DFT results

SnGa₃Ag₂Zr₂ [Fmmm] by HSE06 => volume 18.5 Å³/atom
Zr₄SiN₅ [R3̄m], P = 6 GPa by PBEsol => volume 10.8 Å³/atom
K2TiBr4I2 [C2/m] by HSE06 => volume 36.3 Å³/atom
CrPdO₄ [Cmmm], 120° spiral magnetic order by PBEsol => volume 9.9 Å³/atom
ScZn₂PN₄ [I4̄] by HSE06 => volume 11.4 Å³/atom
SnAu₂BaTe₃Se [P1] by HISS => volume 34.5 Å³/atom
Ag₂BaGeS₄ [I222] by r²SCAN => volume 23.9 Å³/atom; vs measured: Ag2BaGeS4 (I-42m): volume 23.36 Å³/atom (diffraction)
Sn₂PtCo₂Pd [P3m1] by r2SCAN+rVV10 => volume 15.6 Å³/atom